[r2SCAN+rVV10] NaCuPuTe3 (space group Cmcm): electron density-of-states effective mass = 16 m_e, CB effective density of states at 300 K = 1.6e+21 cm⁻³, energy of the next same-spin conduction band above the lowest conduction band = 0.00 eV, hole effective mass = 3.6 m_e, density of states effective mass of holes = 4.1 m_e, VB effective density of states at 300 K = 2.1e+20 cm⁻³
[r²SCAN] Ho₂In (space group #194): mean atomic volume = 27 A^3/atom; vs observed: volume 27.20 Å³/atom (diffraction)
[r²SCAN] CaMg₆Ga (space group #38): mean atomic volume = 23 A^3/atom
[r²SCAN] La₅MgIr₃O₁₆ (space group #2): electron occupation of the 2p subshell per oxygen atom = 4.8, centre of gravity of the occupied O 2p states with respect to the top of the valence band = -3.46 eV